We ran PBE+D3(BJ) on a sheet of WMoTe4 in Pm (1 layer) and found that its formation energy per atom is -0.05 eV atom⁻¹.
We ran PBEsol on orthorhombic BaPb in Cmcm (remark: doubtful: it includes the strain energy of another functional's geometry) and found that its formation energy per atom is -0.62 eV atom⁻¹. In the lab, it shows a formation enthalpy of -150 kJ/mol.
We ran PET-OMat-S (machine-learned potential) on TaW5Nb2C6 in Pm and found that its formation energy per atom is -0.18 eV atom⁻¹.
When trigonal Pb$_{3}$STe$_{2}$ in P$\bar{3}$m1 is calculated with PBE, the formation energy per atom is -0.44 eV atom⁻¹.
We ran PET-OMAD-S+D3(BJ) (machine-learned potential) on a sheet of HfZrS2Se2 in Cm (1 layer) and found that its formation energy per atom is -1.34 eV atom⁻¹.
We ran MS2 on a sheet of BiSbSeTe2 in P2/m (1 layer) (remark: doubtful: it includes the strain energy of another functional's geometry) and found that its formation energy per atom is -0.20 eV atom⁻¹.
When orthorhombic Hf$_{2}$Ti$_{2}$NbN$_{5}$ in Imm2 is calculated with r2SCAN, the formation energy per atom is -1.74 eV atom⁻¹.
When tetragonal Ru$_{8}$Ge$_{2}$BP in I4mm is calculated with revTPSS (remark: doubtful: it includes the strain energy of another functional's geometry), the formation energy per atom is 0.02 eV atom⁻¹.
We ran optB88-vdW on rhombohedral CdAsSe$_{3}$ in R$\bar{3}$ and found that its formation energy per atom is -0.20 eV atom⁻¹.
We ran PBE on Lu2Al2GeSi in Imm2 (remark: doubtful: it includes the strain energy of another functional's geometry) and found that its formation energy per atom is -0.46 eV atom⁻¹.
When monoclinic Cu$_{3}$In$_{2}$AlO$_{6}$ in C2/m is calculated with MACE-MPA-0 (machine-learned potential), the formation energy per atom is -1.54 eV atom⁻¹.
We ran PBEsol on tetragonal TaNbTe$_{8}$ in P422 and found that its formation energy per atom is -0.31 eV atom⁻¹.
When monoclinic tantalum(IV) selenide in C2/m is calculated with PBE (remark: doubtful: it includes the strain energy of another functional's geometry), the formation energy per atom is -0.80 eV atom⁻¹.
We ran PET-MAD-S 1.6 (machine-learned potential) on ZrWN2 in P-6 and found that its formation energy per atom is -1.07 eV atom⁻¹.
We ran PBE on monoclinic SnHfSiO$_{6}$ in P2 (remark: doubtful: it includes the strain energy of another functional's geometry) and found that its formation energy per atom is -2.47 eV atom⁻¹.
We ran PET-MAD-S 1.6 (machine-learned potential) on cubic trihafnium tetranitride in Fd$\bar{3}$m and found that its formation energy per atom is -1.93 eV atom⁻¹.
We ran PBEsol on cubic Sr$_{2}$HfTiO$_{6}$ in Fm$\bar{3}$m and found that its formation energy per atom is -3.30 eV atom⁻¹.
We ran PBEsol on rhombohedral GaAlO$_{3}$ in R$\bar{3}$c and found that its formation energy per atom is -2.42 eV atom⁻¹.
When KP2 in Fd-3m is calculated with LDA (remark: doubtful), the formation energy per atom is -0.06 eV atom⁻¹.
We ran r2SCAN on hexagonal HfMn$_{2}$ in P6$_{3}$/mmc (remark: doubtful: it includes the strain energy of another functional's geometry) and found that its formation energy per atom is 0.03 eV atom⁻¹. Experimentally, it has a formation enthalpy of -61 kJ/mol (give or take 0.021, by direct synthesis calorimetry).
We ran LDA on Ti2CN in R-3m and found that its formation energy per atom is -1.58 eV atom⁻¹.
We ran LDA on Si2N2O in Cmc21 and found that its formation energy per atom is -1.99 eV atom⁻¹. When it is measured, the formation enthalpy is -888 kJ/mol (powder, 298.15 K, Knudsen-cell mass spectrometry).
We ran PBE on D024 TiPd3 in P63/mmc and found that its formation energy per atom is -0.64 eV atom⁻¹. In experiments on it, the formation enthalpy is -260 kJ/mol (powder, direct synthesis calorimetry).
We ran revPBE on orthorhombic Li$_{2}$PdO$_{2}$ in Immm (remark: doubtful: it includes the strain energy of another functional's geometry) and found that its formation energy per atom is -1.20 eV atom⁻¹.
We ran PBEsol on ZrTi3N4 in P4/mmm and found that its formation energy per atom is -1.91 eV atom⁻¹.
When BiNbO4 in Pmn21 is calculated with SevenNet-0 (machine-learned potential), the formation energy per atom is -1.92 eV atom⁻¹.
We ran optB88-vdW on a two-dimensional structure of monoclinic TaMoSe$_{4}$ in Cm (1 layer) (remark: doubtful: it includes the strain energy of another functional's geometry) and found that its formation energy per atom is -0.64 eV atom⁻¹.
When rhombohedral Ag$_{3}$Au$_{2}$Bi in R32 is calculated with PET-OMat-S (machine-learned potential), the formation energy per atom is 0.03 eV atom⁻¹.
When tetragonal RuNiSi$_{4}$ in P4/mmm is calculated with PBE, the formation energy per atom is -0.35 eV atom⁻¹.
We ran rev-vdW-DF2 on a two-dimensional structure of orthorhombic MoReS$_{4}$ in Pmma (1 layer) and found that its formation energy per atom is -0.70 eV atom⁻¹.
We ran PBE on monoclinic Cd$_{5}$ZnSSe$_{5}$ in Cm and found that its formation energy per atom is -0.63 eV atom⁻¹.
When Zr2Fe in I4/mcm is calculated with LDA (remark: doubtful: it includes the strain energy of another functional's geometry), the formation energy per atom is -0.22 eV atom⁻¹.